1. BiTe2 (No. 12): r²SCAN+rVV10 (remark: doubtful: it includes the strain energy of another functional's geometry) formation energy from the elements -0.16 eV/atom
2. InGa3N2As2 (No. 160): r²SCAN+D3(BJ) (remark: doubtful: it includes the strain energy of another functional's geometry) formation energy from the elements -0.07 eV/atom
3. ScSnIO6 (No. 149): DFT (PBEsol) (remark: doubtful: two programs disagree under PBEsol) formation energy from the elements -1.58 eV/atom
4. Zr3Ti3Sn2Si (No. 189): DFT (PBEsol) formation energy from the elements -0.68 eV/atom
5. Sc2Pt2Al (No. 71): OFR2 formation energy from the elements -1.15 eV/atom
6. Zr4GaSi (No. 97): DFT (LDA) (remark: doubtful: it includes the strain energy of another functional's geometry) formation energy from the elements -0.65 eV/atom
7. CaYPd2As2 (No. 164): DFT (PBEsol) formation energy from the elements -1.10 eV/atom
8. Ti3Ru2Cu (No. 139), ordering with I4/mmm symmetry, 67% of pairs unlike: DFT (PBEsol) formation energy from the elements -0.49 eV/atom
9. YGa2 (No. 141): PET-OMat-S (machine-learned potential) formation energy from the elements -0.65 eV/atom [experimental value: YGa2 (P6/mmm): formation enthalpy = -204 kJ/mol, or -0.706 eV per atom (give or take 0.024, by direct synthesis calorimetry)]
10. ScCu4Sb2 (No. 136): PET-OMat-S (machine-learned potential) formation energy from the elements -0.17 eV/atom
11. W3Ta2TiAl2 (Pm): DFT (PBEsol) formation energy from the elements -0.12 eV/atom
12. Pt5Cu (P4/mmm): DFT (LDA) formation energy from the elements -0.04 eV/atom